{"compound": "Rb₂Pt₃Se₂S₂", "space_group": "Cmmm", "system": "2 + 2 superlattice", "method": "r²SCAN", "theoretical density [g cm⁻³]": 6.777, "average nearest-neighbour interatomic distance [Å]": 2.690, "lattice parameter a [Å]": 6.496, "lattice parameter b [Å]": 11.13, "lattice parameter c [Å]": 13.27, "average distance from S to its 3 nearest neighbors [Å]": 2.369}
{"compound": "Y₃HfO", "space_group": "Pm3̄m", "method": "MACE-MPA-0 (machine-learned potential)", "V/N [Å³ per atom]": 22.7}
{"compound": "D03 TaW₃", "method": "PET-OMAD-S (machine-learned potential)", "V/N [Å³ per atom]": 16.1}
{"compound": "copper germanium sulphide", "space_group": "Imm2", "method": "GGA-PBEsol", "V/N [Å³ per atom]": 18.0}
{"compound": "Pt2Mo-type MoNi₂", "space_group": "Immm", "method": "HSE", "calculated energy gap [eV]": 0.00}
{"compound": "BaLi2O2", "space_group": "I41/amd", "method": "PBEsol+D3", "hole eff. mass (directional harmonic avg.) [m0]": 1.090}
{"compound": "Y₅B", "space_group": "R3̄m", "method": "GGA-PBEsol", "V/N [Å³ per atom]": 27.3}
{"compound": "Ba₃Ca₃S₅", "space_group": "Cm", "system": "1 + 1 superlattice", "method": "r²SCAN", "average distance from Ca to its 5 nearest neighbors [Å]": 2.913, "average distance from Ba to its 5 nearest neighbors [Å]": 3.150}
{"compound": "Al₂NbVO₈", "space_group": "F4̄3m", "system": "1 + 1 superlattice", "method": "TASK", "hole eff. mass (directional harmonic avg.) [m0]": 1.630}
{"compound": "SnAsSe₃", "system": "two-dimensional crystal, two layers, parallel, Se over a deeper Se", "method": "LDA", "electron work function [eV]": 5.31}
{"compound": "LaYAl2O6", "space_group": "P4/mmm", "system": "2 + 2 superlattice", "method": "DSH", "calculated energy gap [eV]": 5.46}
{"compound": "manganese diboride", "space_group": "P6/mmm", "method": "GGA-PBEsol", "remark": "not the ground state", "electronic density of states near the Fermi level (within about 0.4 eV) [states/eV per atom]": 0.357, "near-E_F spin polarization [%]": -4.53, "largest atomic spin magnetic moment [μ_B]": 1.707, "magnetocrystalline anisotropy K per atom (K > 0 for an easy axis) [meV per atom]": -0.107, "volumetric magnetocrystalline anisotropy K_mc (positive for easy axis, negative for easy plane) [MJ/m³]": -2.346, "orbital moment m_orb of the most strongly magnetic element [μ_B]": 0.001, "lab value": "ordered moment = 2.6 μB (powder, for Mn, neutron diffraction)"}
{"compound": "Hf3Zr3Ru4Ir2", "space_group": "P4/mmm", "system": "1 + 1 superlattice", "method": "GGA-PBEsol", "V/N [Å³ per atom]": 16.9}
{"compound": "HfZrIr3Ni3", "space_group": "Pmm2", "system": "1 + 1 superlattice", "method": "r²SCAN", "V/N [Å³ per atom]": 14.2}
{"compound": "Pd₂AgSn", "space_group": "Fm3̄m", "method": "r²SCAN", "enthalpy of formation [eV/atom]": -0.38}
{"compound": "KCuC₂", "space_group": "P4/mmm", "method": "RPA@r2SCAN", "enthalpy of formation [eV/atom]": 0.18}